| Compound | Symmetry | Case | measured | Method | Remark | Result |
|---|---|---|---|---|---|---|
| Ti3CoAl8 | P2/m | neutral Co-on-Ti antisite (next to 10 Al and 2 Co), 24-atom cell, from the pure elements | - | r²SCAN | - | formation energy 1.43 eV |
| Ag3Cu5 | P4mm | nickel substitutional on silver (site 2 of 3), 1-in-12 replacement | - | PBEsol | - | substitution energy 0.12 eV |
| WMoGeSi3 | P4mm | - | - | PBEsol | - | density of states within about 0.4 eV of the Fermi level 0.155 states/eV per atom |
| Y4NiPd2PtAs4 | Pm | - | - | r2SCAN-L | doubtful: it includes the strain energy of another functional's geometry | formation energy -1.17 eV/atom |
| corundum-type vanadium sesquioxide | - | lead substitutional on vanadium, 1-in-16 replacement | - | r²SCAN | - | lattice constant a 5.066 Å; lattice constant c 13.91 Å; mean distance from the doped site to its 6 nearest neighbours 2.404 Å; change in volume per atom 3.018 % |
| CuSiO3 | Pmma | Sb substituting for Cu, 1 in 8 | undoped CuSiO3 (dehydrated dioptase, R-3): band gap = 3.52 eV (powder, 300 K, UV-VIS reflectance) | HSE06 | not the ground state; doubtful: the run may have ended in a false, metastable or unconverged electronic or spin state | calculated widest gap near the Fermi level 2.585 eV; calculated gap between filled and empty levels 0.141 eV |
| ordered Mg0.2Hg0.4Zn0.4Te | Imm2 | - | - | HSE06 | - | formation energy -0.55 eV/atom |
| BaEu3Ti4O10 | I4/mmm | - | - | r²SCAN | - | net magnetic moment 1.17 μB/atom |
| Cu2I3 | Cc | (010) surface, 6.1 Å film | - | r²SCAN | - | surface energy 0.16 J/m2 |
| Pt2In3 | P-3m1 | Mg substituting for In (6-fold site), 1 in 18 | - | rev-vdW-DF2 | - | density of states within about 0.4 eV of the Fermi level 0.250 states/eV per atom |
| SrLaAuIn | F-43m | Ca substituting for La, 1 in 8 | - | PBEsol | - | density of states within about 0.4 eV of the Fermi level 0.664 states/eV per atom |
| CaRhZn | Pnma | (110) surface, 11.1 Å film | - | r2SCAN+rVV10 | doubtful: it includes the strain energy of another functional's geometry | surface energy 1.44 J/m2 |
| Ba2La2CoTe2O12 | R-3 | - | ordered moment = 0.63 μB (for Co, 1.6 K, powder neutron diffraction) | PBEsol | - | elastic constant C44 48.49 GPa; largest spin moment on one atom 2.496 μB; Poisson's ratio (Hill average) 0.319; longitudinal speed of sound in a polycrystal 4.908 km/s; transverse speed of sound in a polycrystal 2.531 km/s; elastic Debye temperature 354.3 K |
| NbPtPd4 | Cmmm | (100) surface, 7.8 Å film | - | r2SCAN+SOC | doubtful: it includes the strain energy of another functional's geometry | surface energy 2.03 J/m2 |
| Ta4Ni3PtSi4 | P-43m | - | - | PET-OMat-S (machine-learned potential) | - | formation energy -0.34 eV/atom |
| Ti3Nb2Ru6Al | Pmm2 | - | - | LAK | doubtful: the average over energy may be far from the value at the Fermi level itself, and can even change the other way | density of states within about 0.4 eV of the Fermi level 0.374 states/eV per atom |